Calculated properties

Ca₂Co₄Si₂GeSb (Amm2, #38) / GGA-PBEsol / computed band gap: 0.0 eV
Ta₂MnRu (Fm-3m, #225) / HSE / computed band gap: 0.0 eV
ordered AlAs₀.₈Sb₀.₂ (R3m, #160) / r²SCAN / computed band gap: 0.9 eV
AgZnAlSe₃ (Cm, #8) / LDA / computed band gap: 0.5 eV
Gd3ZrO (P-4m2) / PBEsol+U / computed band gap: 0.0 eV
AgSr₂Br₅ (C2/c, #15) / M06-SX / computed band gap: 3.9 eV
AgIn₂PSe₂ (I-4m2, #119) / HSE12s / computed band gap: 1.0 eV
LaBi2O4Br (P4/mmm), on the lattice of YBi2O4Br / PBE0-1/3+SOC / computed band gap: 3.1 eV
Ca2HgF6 (Immm), +2.4% biaxial strain in the (001) plane, other dimensions held / HSE / computed band gap: 5.0 eV
Ta₂MoIr (P4/mmm, #123), at the lattice parameters of Ta₂MoCo / optB88-vdW / computed band gap: 0.0 eV
B35 FeGe, -3.6% uniaxial strain parallel to [1-100] / HSE / computed band gap: 0.0 eV; vs expt.: unstrained FeGe (hexagonal kagome (CoSn type), P6/mmm): band gap = 0 eV (metallic, no gap)
MoO3-II (P21/m) / HSE / computed band gap: 3.3 eV; vs expt.: MoO3 (Pnma): band gap = 2.9 eV
Rb₃NaAuICl₂ (Pm, #6), +2.25% [100]/[010] shear strain / DSH+SOC / computed band gap: 4.6 eV
ordered MgGeP₀.₅As₁.₅ (C2, #5) / vdW-DF-cx / computed band gap: 0.8 eV
FeNi2Te4 (C2/m), at 10 GPa / r2SCAN+rVV10+SOC / computed band gap: 0.0 eV
LaTlS₂ (R3m, #160) / r²SCAN / computed band gap: 2.3 eV
NH4At (Imm2), -1% biaxial strain in the (001) plane / PBEsol0 / computed band gap: 4.5 eV
AgSc₃As₂Se₂ (P-4m2, #115), at the lattice parameters of AgAl₃As₂Se₂ / WC / computed band gap: 0.6 eV
cubic perovskite BaTiO₃ / HISS / computed band gap: 4.0 eV; vs expt.: band gap = 3.41 eV (thermal gap from high-temperature equilibrium conductivity (above 600 C), conductivity minimum vs PO2)
AlBN₂ (R3m, #160), -0.75% uniaxial strain parallel to [0001] / mBJ / computed band gap: 4.5 eV
Mg₅ZnTe₃Se₃ (R3, #146) / PBE0 / computed band gap: 3.3 eV
InScY₄Sb₆ (Cm, #8) / r²SCAN / computed band gap: 0.0 eV
cristobalite-type BAsO₄ (I-4, #82), +1.2% biaxial strain parallel to (110) / GW (G0W0@r2SCAN) / computed band gap: 8.0 eV
Mg₂RuPtCu₄ (I4/mmm, #139) / WC / computed band gap: 0.0 eV